Simulation summary

* ThPtSi (I41md): r2SCAN+rVV10 ΔE_f -1.25 eV atom⁻¹
* TlZnAsS3 (Cmce): HSE06 theoretical E_g^dir 2.58 eV
* orthorhombic NiSe2(010) surface (Pnnm): r2SCAN+rVV10 surface energy γ 0.52 J m⁻²
* hexagonal Mg3V5B12 (P-6m2): r2SCAN ΔE_f -0.59 eV atom⁻¹
* Si: the Si(001) surface with 1 B, 2 Cl and 1 H added, structure abcf92: r2SCAN energy relative to the starting structure 0.01 eV
* RbAuB4N4 (Pmm2): r2SCAN+rVV10 D_calc 4.40 g/cm^3, cohesive energy per atom 6.03 eV atom⁻¹
* TaRuH (Pmma), (001) surface: r2SCAN+rVV10 work function φ 4.19 eV
* Sc2O2S (P-3m1), (01-11) surface: r2SCAN+rVV10 surface energy γ 0.97 J m⁻²
* Li2MgZrO4 (P2/c): a hybrid's calculation of manganese's light (HSE06 ΔSCF on r2SCAN+U's structure, scaled to measurement) E(²E) of Mn⁴⁺ 1.85 eV
* ZnIn2S4 (P21/m), (001) surface: r2SCAN+rVV10 VBM depth below vacuum 7.06 eV
* monoclinic PdPtSi(001) surface (C2/m): PET-MAD, on a structure that it relaxed and DFT didn't O adsorption energy from a machine-learned potential (structure relaxed with the same potential) 0.50 eV, MLIP adsorption energy of CO (MLIP-relaxed structure) -1.01 eV, ΔE_ads(O) − ΔE_ads(CO) (MLIP energies, MLIP-relaxed geometry) 1.51 eV
* cubic AlP: HSE06 theoretical electronic band gap 2.29 eV; vs lab value: band gap 2.45 eV (zincblende, 298 K, indirect)
* Zr2GaGeN (P3m1): r2SCAN theoretical electronic band gap 0.00 eV
* cubic ThAu4Pb(100) surface (F-43m): r2SCAN work function φ 4.34 eV
* GaSnO3Cl (R-3): r2SCAN+rVV10 D_calc 3.80 g/cm^3, decomposition energy ΔE_d (compound minus competing phases) 110 meV per atom, cohesive energy per atom 4.49 eV atom⁻¹
* C: diamond with 1 N, 2 Si and 1 H added, and 4 C removed, in charge state −1, structure 63d8aa: PBEsol energy relative to the starting structure -0.54 eV
* trigonal Ca2H2S3 (P-3m1): r2SCAN (remark: without LO-TO splitting) highest-frequency Γ mode without LO–TO splitting 2707 cm⁻¹
* tetragonal Rb6Ba3P4S16 (P-42m): r2SCAN+rVV10 theoretical E_g^dir 2.65 eV
* La3Ta2N6 (I4/mmm), (101) surface: r2SCAN work function φ 2.45 eV
* D022 HfAl3: r2SCAN mean atomic volume 17.0 Å³ per atom
* monoclinic Ca2BiF (P21/c): r2SCAN+rVV10 magnetic moment 0.00 Bohr magnetons per atom
* tetragonal LaBi2(112) surface (I4/mmm): r2SCAN+rVV10 surface energy γ 0.63 J m⁻²
* rhombohedral KScCu2Sn2 (R-3m): r2SCAN mean atomic volume 25.2 Å³ per atom
* L12 NbRh3(110) surface: PBE surface energy γ 2.54 J m⁻²